At the PBEsol level, Sb_Ge in Ge2SnTe4 [P-1] (1 in 10) shows a substitution energy of -0.02 eV. According to HSE06, the (010) surface of Sr2Ga2Ge [C2/m] (8.4 Å film) has a density of electronic states g(E) within roughly 0.2 eV on either side of the Fermi level of 0.461 states/eV per atom. At the r2SCAN level, Sc2NS [P63/mmc] shows a lattice parameter along the a axis of 3.361 angstrom, a c-axis length of 11.73 angstrom, a ρ of 3.933 g/cm3, a ⟨d_NN⟩ of 2.359 angstrom and a shortest interatomic distance of 2.274 angstrom. At the PBEsol level, Co substituting for Si in Zr2Si [I4/mcm] (1 in 8) shows a substitution energy of 2.24 eV. According to HSE06, SrIr2O6 [P-31m] has a maximum spin magnetic moment on a single atom of 1.081 μ_B. According to HISS, BaZrO3 [Imma] (remark: doubtful) has a computed largest energy gap near the Fermi level of 5.552 eV and a computed energy of the lowest unoccupied state relative to the highest occupied state of 5.552 eV. In experiments on BaZrO3 (Pm-3m), the band gap is 4.93 eV (powder, diffuse reflectance). According to HSE06, a (10-10)-oriented surface of Ba2MgAu6Al [R-3m] (7.9 Å film) (remark: doubtful: it includes the strain energy of another functional's geometry) has a surface formation energy of 0.66 J/m^2. At the PBEsol level, a neutral Mg vacancy in MgAuCu2 [P4/mmm] (32-atom cell) shows a density of electronic states g(E) within roughly 0.4 eV on either side of the Fermi level of 0.314 states/eV per atom. According to DD-RSH-CAM, N_P (site 2 of 5) in Ga5AlP5Sb [Pmm2] (1 in 20) has a computed largest energy gap near the Fermi level of 0.992 eV and a computed energy of the lowest unoccupied state relative to the highest occupied state of 0.992 eV. According to r²SCAN+D3(BJ), a (010)-oriented surface of bismuth selenoiodide [Pnma] (8.5 Å film) (remark: doubtful: it includes the strain energy of another functional's geometry) has a surface formation energy of 0.36 J/m^2. At the r²SCAN+rVV10 level, Ni_Ga in digallium pentatelluride [I4/m] (1 in 8) (remark: doubtful: it includes the strain energy of another functional's geometry) shows a substitution energy of 1.78 eV. At the PBEsol level, Fe13Sn2Ge [P4/mmm] shows a net spin moment of 1.72 μB per atom. At the r2SCAN level, neutral V_Ga (site 1 of 6) in Ga6PAs4Sb [Cm] (36-atom cell, from the pure elements) shows an energy of formation of 2.80 eV. According to HSE06, BaSr2Mn2Si4O14 [C2] has a computed largest energy gap near the Fermi level of 3.638 eV, a computed energy of the lowest unoccupied state relative to the highest occupied state of 3.638 eV and a maximum spin magnetic moment on a single atom of 3.484 μ_B. At the r2SCAN level, Cd_Ga (next to 8 Ir and 4 V) in VIr4Ga3 [C2/m] (1 in 12) shows a density of electronic states g(E) within roughly 0.4 eV on either side of the Fermi level of 0.384 states/eV per atom, a net magnetic moment of the simulation cell (spin only) of 0.000 μ_B and a maximum spin magnetic moment on a single atom of 0.000 μ_B. According to PET-OMat-S (machine-learned potential), Nb2Fe [I4/mcm] has a volume of 15.9 Å³/atom.